Simulation summary

When Mg2PN3 in Cmc2_1 (under uniaxial strain of -0.5% in the [001] direction) is calculated with r2SCAN+D3(BJ), the static dielectric constant is 9.2. We ran r2SCAN meta-GGA on alpha-Si3N4 in P31c (+1.5% biaxial strain in the (11-20) plane) and found that its static dielectric constant is 7.8. Experiment gives unstrained Si3N4 (α, P31c) a static permittivity of 7.68 (CVD, at 35 GHz, density 3.15 g/cm3). We ran r2SCAN meta-GGA on NaBrCl2 in P63/mmc and found that its static dielectric constant is 8.3. When BaPtWO6 in P312 is calculated with GGA-PBEsol, the static dielectric constant is 14.8. When Ba6Te2S3Se in C2 is calculated with r2SCAN meta-GGA, the static dielectric constant is 14.5. We ran r2SCAN meta-GGA on Li2AgSbS4 in I-42m (lattice fixed to that of Li2AgAsS4) and found that its static dielectric constant is 7.8. When Ag2PAsO6 in P-1 is calculated with r2SCAN meta-GGA, the static dielectric constant is 15.1. We ran r2SCAN meta-GGA on tI16-B2CO (at 5 GPa) and found that its static dielectric constant is 12.2. When Y2H2O2SeS in Pm (lattice fixed to that of In2H2O2SeS) is calculated with GGA-PBEsol, the static dielectric constant is 10.4. We ran r2SCAN meta-GGA on ZnGeO3 ilmenite and found that its static dielectric constant is 14.1. We ran GGA-PBEsol on Ba2Y2Ag2S2Te3Se in Cm (remark: doubtful) and found that its static dielectric constant is 17.4. We ran GGA-PBEsol on orthorhombic LaInO3 in Pnma and found that its static dielectric constant is 26.3. When it is measured, the static permittivity is 23.7 (orthorhombic perovskite, single crystal).